First-principles data

compound & symmetry & system & observed & functional & remark & result \\
\hline
orthorhombic ordered Cd0.5Hg0.5Te & Pmc21, no. 26 & - & - & Stillinger-Weber (force field) & - & mean atomic volume 33.8 Å³ per atom \\
InGaSSe & R3m & sheet, 3 layers & - & LDA & - & calculated minimum direct energy gap 0.731 eV \\
tetragonal ordered Si0.75Ge0.25 & P-4m2, no. 115 & - & - & HSE06 & - & calculated band gap 0.94 eV \\
orthorhombic chromium(III) oxychloride (CrOCl) & Pmmn, no. 59 & V_O^0, 24-atom cell & - & optB88-vdW & - & total magnetization of the cell 24 μ_B; maximum atom-resolved spin moment 2.854 μ_B \\
TaMo & Cmmm & (100) surface, 11.2 Å film & - & PBEsol & - & surface energy σ 3.58 J/m2 \\
cubic iron (Fe) & Fm-3m, no. 225 & - & Fe (Im-3m): volume = 11.70 Å³/atom (8 K, diffraction) & PBEsol & doubtful & mean atomic volume 9.8 Å³ per atom \\
antiferrodistortive strontium titanate & - & - & volume = 11.84 Å³/atom (diffraction) & PBE & - & mean atomic volume 12.2 Å³ per atom \\
tetragonal calcium carbide (CaC2) & I4/mmm, no. 139 & (001) surface, 12.7 Å film & - & PBEsol & - & conduction band minimum below the vacuum level 4.57 eV \\